Calculated properties

Crystal, Space group, System, expt., Method, Remark, Theoretical E_g [eV]
Ir4Zn5, -, "(110) film, about 11 Å thick ({100} on the underlying cubic axes)", -, HSE, -, 0.00
CaMgPH, P4/nmm, -, -, r²SCAN, -, 1.55
CsLi3Nb4S12, No. 204, -, -, HSE, -, 0.29
HfTi2C3, No. 139, "(110) face, film thickness 13.3 Å", -, HSE, -, 0.00
SbAsO3, P21/c, "sheet, 3 layers", -, HSE06+D3, -, 4.77
Sr5Sn2, -, "thin film exposing the (001) face, ca. 8 Å thick, outermost tin exchanged for aluminum", -, HSEsol, -, 0.00
Ta5Ru3, P4/mmm, "(110) surface, 9.0 Å film", -, HISS, -, 0.00
InSe, No. 8, -, "InSe (γ): band gap 1.25 eV (direct, bulk)", rev-vdW-DF2, -, 0.15
CaAu2Si2, No. 139, "(100) face, film thickness 12.9 Å", -, HSE12+SOC, -, 0.00
As2PTe3, No. 8, -, -, HSE06+D3(BJ), -, 0.00
HfSe3, No. 11, "2D sheet, 3-layer", "bulk HfSe3 (ZrSe3 type, P21/m): optical gap 1.02 eV (diffuse reflectance spectroscopy)", HSE06+D3, -, 1.05
Rb3NiO2, -, "thin film exposing the (100) face, ca. 9 Å thick, outermost rubidium exchanged for potassium", -, HSE, -, 0.96
BaZrO3, R-3c, "(11-20) surface, 5.9 Å film", "bulk BaZrO3 (Pm-3m): band gap 5.02 eV (powder, diffuse reflectance)", r²SCAN, -, 4.08
CdZn4S2Te3, No. 160, "(11-20) face, film thickness 4.2 Å", -, r²SCAN, -, 2.83
TaWN, No. 157, "(10-10) face, film thickness 13.5 Å", -, HSE, -, 0.00
Rb2NiBr5, No. 107, -, -, PBEsol+DMFT, -, 0.26
CaGeO3 perovskite, No. 62, "(001) face, film thickness 7.9 Å", -, r²SCAN, -, 2.11
KGaPo2, I4/mcm, -, -, TM, -, 0.49
MnAu2Ag, No. 119, "(100) face, film thickness 8.0 Å", -, HSEsol, -, 0.00
Fr2Zn2Te3, No. 12, "(010) face, film thickness 8.9 Å", -, HSE12s, "doubtful: the cells may differ in a second way, such as a distortion that only some of them made, so their differences needn't come from the stated change", 2.45
TaS5, No. 11, "2D sheet, 2-layer", -, mBEEF, -, 0.00
CaCu2GeSe4, No. 121, "(100) face, film thickness 12.2 Å", -, HSE, -, 1.89
CoPdNi, No. 12, -, -, HSE, -, 0.00
CuAgSnS2Se, No. 4, -, -, HSE, -, 0.80
Rb2PdO2, No. 71, -, -, r²SCAN, -, 1.53
SrLa4Ag5, P4/mmm, "(110) surface, 10.7 Å film", -, HISS, -, 0.00
MoPt2Cu, P4/mmm, "(110) surface, 5.8 Å film", -, HISS, -, 0.00
Ru4Ni, No. 71, "(001) face, film thickness 13.1 Å", -, GGA-PBEsol, -, 0.00
Nb5WPtAl, Pmm2, -, -, HSE, -, 0.00
MgAg2GeS4, I-4, "(100) surface, 5.6 Å film", -, r²SCAN, -, 2.17
NiAs-type NbS, No. 194, "(11-20) face, film thickness 8.1 Å", -, r²SCAN, -, 0.00
Hf2WTiO8, Cmm2, "(010) surface, 10.1 Å film", -, HSE, doubtful, 0.21